Calculated properties

Ba2CaPbO (space group P4/mmm) | revPBE+D3(BJ) | volume 30 Å³/atom
Zn8Se3STe4 (space group I-4m2, #119) | DFT-PBEsol | volume 25 Å³/atom
NaLi3PbO4 (space group P-1, #2) | DFT (r2SCAN) | volume 11 Å³/atom
ZrTiSe4 (space group P2/m, #10) | PBE+D3(BJ) | volume 22 Å³/atom [measured: volume = 23.13 Å³/atom (diffraction)]
Ba4HgCdSn2 (space group R-3m) | r²SCAN+rVV10 | volume 37 Å³/atom
CsRb6Na5O12 (space group Pmm2, #25) | DFT-PBEsol | volume 19 Å³/atom
PtPdSi2 (space group Pmc21, #26) | DFT-PBEsol | volume 15 Å³/atom
SnGe2Si21 (space group Cmm2, #35) | PET-MAD-S 1.6 (machine-learned potential) | volume 22 Å³/atom
high-pressure rhombohedral KO3Cl | DFT-PBE (remark: doubtful: it relaxed to a cell whose proportions differ from the given one's by over 8%) | volume 18 Å³/atom [measured: KO3Cl (P21/m): volume = 17.05 Å³/atom (diffraction)]
SrPbHfTiO6 (space group Pmmm) | r²SCAN+rVV10 | volume 13 Å³/atom
cubic SrTiO3 | DFT (r2SCAN) | volume 12 Å³/atom [measured: volume = 11.85 Å³/atom (diffraction)]
La2Sn (space group P63/mmc, #194) | DFT-PBE | volume 32 Å³/atom